r2SCAN gives the (102) surface of chalcopyrite cadmium germanium phosphide a specific surface energy of 0.74 J/m^2. r2SCAN gives the (411) surface of tetragonal intermetallic KAg9Zn2 (I4_1/amd) a specific surface energy of 0.83 J/m^2. r2SCAN predicts that the (102) surface of TaVNi (Amm2) (no spin) has a specific surface energy of 2.95 J/m^2. r²SCAN+rVV10 predicts that orthorhombic (SeOF3)(AsF6) (Pnma) has a theoretical density of 3.55 g/cm3, an E_compound − E_competing phases of 140 meV atom⁻¹ and a cohesive energy per atom of 3.18 eV/atom. In the lab, CaIrO3 (Cmcm) shows a saturation moment per atom of 0.008 μB (polycrystal, 5 K, SQUID magnetometry). HSE06 gives orthorhombic calcium iridate (CaIrO3) (Cmcm) (remark: the magnetic order is undecided) a net spin moment of 0.00 Bohr magnetons per atom. r2SCAN gives tetragonal barium iridium nitride Ba2IrN2 (I4/mmm) a theoretical density of 7.28 g/cm3, an E_compound − E_competing phases of 33 meV atom⁻¹, a cohesive energy per atom of 4.80 eV/atom and a Fermi-level density of states of 0.59 per eV per atom. r2SCAN predicts that the (01-12) surface of Cr5Ga (P-3m1) has a specific surface energy of 2.22 J/m^2. r2SCAN predicts that trigonal rubidium lithium manganese hydride Rb2LiMnH6 (P-3m1) has an E_form of -0.29 eV/atom.